{"compound": "YSc2InN4", "space_group": "R3m", "system": "+0.75% biaxial strain in the (0001) plane", "method": "PET-MAD-S 1.6 (machine-learned potential)", "cell volume per atom [A^3/atom]": 12.6}
{"compound": "CaF2", "space_group": "Fm-3m", "experimental value": "highest zone-centre phonon 320 cm⁻¹ (fluorite, Raman spectroscopy)", "method": "SevenNet-0+D3(BJ) (machine-learned potential)", "remark": "without LO-TO splitting", "maximum zone-center phonon frequency (no LO-TO splitting) [1/cm]": 301}
{"compound": "CuKN2Nb", "space_group": "P-4m2, tetragonal", "method": "GGA-PBEsol", "cell volume per atom [A^3/atom]": 16.8}
{"compound": "Bi3SSbSeTe4", "system": "two-dimensional (2D) nanosheet", "method": "PBE0@PBE", "remark": "doubtful", "VBM depth below vacuum [eV]": 5.81}
{"compound": "gamma-N3Nb4", "space_group": "I4/mmm, tetragonal", "method": "SevenNet-0 (machine-learned potential)", "cell volume per atom [A^3/atom]": 12.2}
{"compound": "PbTe", "space_group": "P63/mmc", "system": "-4.5% biaxial strain in the (0001) plane", "method": "CHGNet 0.3.0 (machine-learned potential)", "E(ε) − E(0) [meV atom⁻¹]": 16.24, "mean in-plane normal stress in the tension-positive convention [GPa]": -1.619}
{"compound": "IrRu", "space_group": "P-6m2, hexagonal", "system": "+1% biaxial strain in (10-10), no Poisson relaxation", "method": "GGA-PBEsol", "average nearest-neighbor distance ⟨d_NN⟩ [Å]": 2.680, "d_min(Ir–first shell) [Å]": 2.680, "maximum first-shell Ir–neighbour separation r_max [Å]": 2.735}
{"compound": "CaMnO8Si3", "space_group": "Pc, monoclinic", "method": "PBE+U", "formation energy per atom [eV/atom]": -3.13}